DFT results

rutile MgF2 in P42/mnm
functional: r2SCAN+rVV10
theoretical minimum direct band gap: 8.05 eV
measured: band gap 12.4 eV (reflectance)

Ba2HgO3 in R-3m
functional: hybrid DFT (HSE06)
theoretical minimum direct band gap: 3.52 eV
theoretical fundamental gap including spin–orbit effects: 3.44 eV

ordered Cd0.2Zn0.8Te in I-4
functional: hybrid DFT (HSE06)
theoretical minimum direct band gap: 2.14 eV
theoretical fundamental gap including spin–orbit effects: 1.83 eV

Ag8B8C31N32Os in P1
functional: hybrid DFT (HSE06)
theoretical minimum direct band gap: 2.42 eV

K2(NO2)(NO3) in P-1
functional: hybrid DFT (HSE06)
theoretical minimum direct band gap: 4.42 eV

BiS3Sm in Pnma
functional: hybrid DFT (HSE06)
remark: 4f levels left out
theoretical minimum direct band gap: 2.29 eV

Ba4S5Sn in R-3m
functional: hybrid DFT (HSE06)
theoretical minimum direct band gap: 2.47 eV

BaCN2 (barium carbodiimide) in R-3c
functional: hybrid DFT (HSE06)
theoretical minimum direct band gap: 3.30 eV
theoretical fundamental gap including spin–orbit effects: 3.28 eV
volumetric mass density: 3.63 g/cm^3
decomposition energy ΔE_d (compound minus competing phases): 61 meV/atom
measured: BaCN2 (orthorhombic, Pn21a or Pnma): density 3.11 g/cm³ (single crystal, X-ray density, X-ray diffraction)

rhombohedral double perovskite Ba2BiO6Sb
functional: hybrid DFT (HSE06)
theoretical minimum direct band gap: 4.00 eV

chalcopyrite cadmium silicon diarsenide
functional: HSE06+D3
theoretical minimum direct band gap: 1.69 eV
volumetric mass density: 5.24 g/cm^3
decomposition energy ΔE_d (compound minus competing phases): -45 meV/atom
measured: band gap 1.55 eV, density 5.117 g/cm³ (chalcopyrite, X-ray)

ordered Mg0.25Cd0.75Te in P-43m
functional: hybrid DFT (HSE06)
theoretical minimum direct band gap: 1.99 eV
theoretical fundamental gap including spin–orbit effects: 1.69 eV

In20La11O48Sc in F222
functional: hybrid DFT (HSE06)
theoretical minimum direct band gap: 3.63 eV
theoretical fundamental gap including spin–orbit effects: 3.63 eV
volumetric mass density: 6.55 g/cm^3
decomposition energy ΔE_d (compound minus competing phases): 54 meV/atom

Pb3GeSe4 in Pm-3m
functional: hybrid DFT (HSE06)
theoretical minimum direct band gap: 0.24 eV
theoretical fundamental gap including spin–orbit effects: 0.00 eV

ordered Cd0.2Zn0.8Se0.8S0.2 in Imm2
functional: hybrid DFT (HSE06)
theoretical minimum direct band gap: 2.30 eV
theoretical fundamental gap including spin–orbit effects: 2.19 eV

CsB3O5 in P212121
functional: hybrid DFT (HSE06)
theoretical minimum direct band gap: 6.96 eV
measured: optical gap 7.42 eV (absorption edge)

BaF2 in P63/mmc
functional: hybrid DFT (HSE06)
theoretical minimum direct band gap: 8.18 eV
theoretical fundamental gap including spin–orbit effects: 7.99 eV
measured: BaF2 (cubic fluorite, Fm-3m): band gap 11.0 eV; BaF2 (fluorite, Fm-3m): smallest direct gap 11.0 eV (single crystal, Γ15-Γ1 interband transition, above exciton peak, reflection spectra)

ZnAl4S7 in Pmn21
functional: hybrid DFT (HSE06)
theoretical minimum direct band gap: 4.30 eV

delafossite copper indium oxide in R-3m
functional: hybrid DFT (HSE06)
theoretical minimum direct band gap: 2.64 eV
theoretical fundamental gap including spin–orbit effects: 1.68 eV

Ca2MgP2 in Cmc21
functional: hybrid DFT (HSE06)
theoretical minimum direct band gap: 2.39 eV

Mg3ZnS4 in P-43m
functional: hybrid DFT (HSE06)
theoretical minimum direct band gap: 4.16 eV

Be2HgS3 in Fdd2
functional: hybrid DFT (HSE06)
theoretical minimum direct band gap: 3.26 eV

B2GaLuO6 in R-3
functional: hybrid DFT (HSE06)
theoretical minimum direct band gap: 7.07 eV

Ba2O6SrU in R-3
functional: hybrid DFT (HSE06)
theoretical minimum direct band gap: 4.21 eV

Ba7Fe7F34 in C2/m
functional: hybrid DFT (HSE06)
theoretical minimum direct band gap: 0.70 eV
theoretical fundamental gap including spin–orbit effects: 0.70 eV

Cu2ZnSiS4 in Pc
functional: hybrid DFT (HSE06)
theoretical minimum direct band gap: 3.10 eV
measured: Cu2ZnSiS4 (wurtz-stannite, Pmn21): smallest direct gap 3.32 eV (300 K)

AlAsMg2N4 in Pmn21
functional: hybrid DFT (HSE06)
theoretical minimum direct band gap: 4.06 eV
theoretical fundamental gap including spin–orbit effects: 4.04 eV
volumetric mass density: 3.74 g/cm^3
decomposition energy ΔE_d (compound minus competing phases): 18 meV/atom

GeSe2 in Fdd2
functional: HSE06+D3
theoretical minimum direct band gap: 2.52 eV
theoretical fundamental gap including spin–orbit effects: 2.40 eV
volumetric mass density: 4.58 g/cm^3
decomposition energy ΔE_d (compound minus competing phases): 20 meV/atom
measured: GeSe2 (P21/c): band gap 2.5 eV (crystalline); GeSe2 (amorphous): optical gap 2.25 eV, density 4.16 g/cm³ (293 K)

ZrGeO4 (zirconium orthogermanate) in I41/amd
functional: hybrid DFT (HSE06)
theoretical minimum direct band gap: 6.37 eV
theoretical fundamental gap including spin–orbit effects: 6.37 eV
volumetric mass density: 5.39 g/cm^3
decomposition energy ΔE_d (compound minus competing phases): 11 meV/atom

KPO3 (potassium metaphosphate) in Pnma
functional: hybrid DFT (HSE06)
theoretical minimum direct band gap: 6.69 eV
volumetric mass density: 2.35 g/cm^3
decomposition energy ΔE_d (compound minus competing phases): 12 meV/atom
measured: KPO3 (phase not stated): density 2.392 g/cm³

NaCl-type barium monotelluride
functional: hybrid DFT (HSE06)
theoretical minimum direct band gap: 2.76 eV
theoretical fundamental gap including spin–orbit effects: 2.05 eV

AuO4Ra2Sc in P4/mmm
functional: hybrid DFT (HSE06)
theoretical minimum direct band gap: 3.28 eV
theoretical fundamental gap including spin–orbit effects: 3.01 eV

AlCaFO4Si in C2/c
functional: hybrid DFT (HSE06)
theoretical minimum direct band gap: 7.27 eV